{"formula": "Sn4GeTe5", "sg": "I4", "xc": "DFT (PBEsol)", "average volume per atom [Å³ per atom]": 30}
{"formula": "Sr2STe", "sg": "P4/nmm", "xc": "DFT (r2SCAN)", "average volume per atom [Å³ per atom]": 37}
{"formula": "Ni6Au2SnPb11", "sg": "Pm", "xc": "DFT (r2SCAN)", "average volume per atom [Å³ per atom]": 22}
{"formula": "TiGaH6 (titanium gallium hydride)", "sg": "R-3m", "xc": "DFT (r2SCAN)", "average volume per atom [Å³ per atom]": 6}
{"formula": "Tl3AsSe3", "sg": "R3m", "xc": "PET-OMAD-S (machine-learned potential)", "average volume per atom [Å³ per atom]": 28, "lab value": "volume 28.50 Å³/atom (diffraction)"}
{"formula": "RbAgBr3 (rubidium silver bromide)", "sg": "I4/m", "xc": "DFT (PBEsol)", "average volume per atom [Å³ per atom]": 30}
{"formula": "CdZnTe2", "sg": "Pm", "xc": "DFT (PBEsol)", "average volume per atom [Å³ per atom]": 31}
{"formula": "Rb2KCu3As2 (rubidium potassium copper arsenide)", "sg": "R-3m", "xc": "vdW-DF3-opt2", "average volume per atom [Å³ per atom]": 26}
{"formula": "karelianite (V2O3)", "case": "(11-20) biaxial strain, ε = +0.5%", "xc": "MS-B86bl", "average volume per atom [Å³ per atom]": 10, "lab value": "unstrained V2O3 (R-3c): volume 9.86 Å³/atom (diffraction)"}
{"formula": "NpSbTe", "sg": "P4/nmm", "xc": "DFT-LDA", "average volume per atom [Å³ per atom]": 26}
{"formula": "C28H15N5", "sg": "P-1", "case": "1.5 GPa", "xc": "HSE06+D3(BJ)", "average volume per atom [Å³ per atom]": 9, "lab value": "C28H15N5 (P-1) at ambient pressure: volume 10.91 Å³/atom (293 K, diffraction)"}
{"formula": "Sc6P2SbAs3", "sg": "Cm", "xc": "PET-OMat-S (machine-learned potential)", "average volume per atom [Å³ per atom]": 21}